formula	space group	system	method	remark	result	measured
ordered Zr0.25Ti0.75O2	Cm	under biaxial strain of +1.6% in the (100) plane	r2SCAN+D3(BJ)-ATM	doubtful	mh* (harmonic average over directions) 6.633 m_e	-
RbMnBi	P4/nmm	-	r2SCAN meta-GGA	-	unit-cell parameter a 4.839 Å; c-axis lattice parameter 8.671 Å; mass per unit volume 5.714 g/cm3; average nearest-neighbour interatomic distance 3.166 Å	a = 4.785 Å (powder, 4.2 K, neutron diffraction)
ScAlO3	Cm	-	DFT-LDA	doubtful: it includes the strain energy of another functional's geometry	ΔEf -3.69 eV per atom	-
ordered HgS0.5Se0.5	R-3m	-	r2SCAN meta-GGA	without LO-TO splitting	highest phonon wavenumber at q = 0 (without LO–TO splitting) 188 cm⁻¹	-
cubic CaTiO3	Pm-3m	-	DFT (PBE)	-	lowest zone-centre optic mode frequency (negative when imaginary) -148.5 cm⁻¹	-
Zr3Si3P8	P-6	external pressure of 10 GPa	DFT (PBEsol)	-	mean atomic volume 16.8 Å³/atom	-
AgCu5Sn2	Pm	-	PET-MAD-S 1.6 (machine-learned potential)	-	mean atomic volume 14.9 Å³/atom	-
B2 CsAu	-	-	B3LYP	-	calculated lowest direct bandgap 2.450 eV	-
CaI2	Pnnm	-	GW (G0W0@PBE)	-	calculated energy band gap 5.51 eV	CaI2 (P-3m1): band gap = 6.0 eV
A15 Nb3Ga	Pm-3n	-	DFT (PBEsol)	-	mean atomic volume 16.8 Å³/atom	volume = 17.21 Å³/atom (diffraction)
realgar (AsS)	P21/c	+5.4% shear strain between [010] and [001]	DFT-LDA	-	calculated lowest direct bandgap 1.681 eV	-
zinc-blende AlP	F-43m	-	PET-OMAD-S (machine-learned potential)	-	bulk elastic modulus 83 GPa	bulk modulus = 95 GPa
MgSiN2	P-6m2	-	PBEsol+D3(BJ)	-	mean atomic volume 12.5 Å³/atom	-
D022 NbAl3	-	-	PET-MAD-S 1.6 (machine-learned potential)	-	bulk elastic modulus 122 GPa	-
Lu2CoAl8	P4/mmm	-	PET-OMAD-S (machine-learned potential)	-	mean atomic volume 17.0 Å³/atom	-
zinc-blende InP	F-43m	-	RPBE	-	mh* (harmonic average over directions) 0.097 m_e	hole mass = 0.56 m_e (300 K)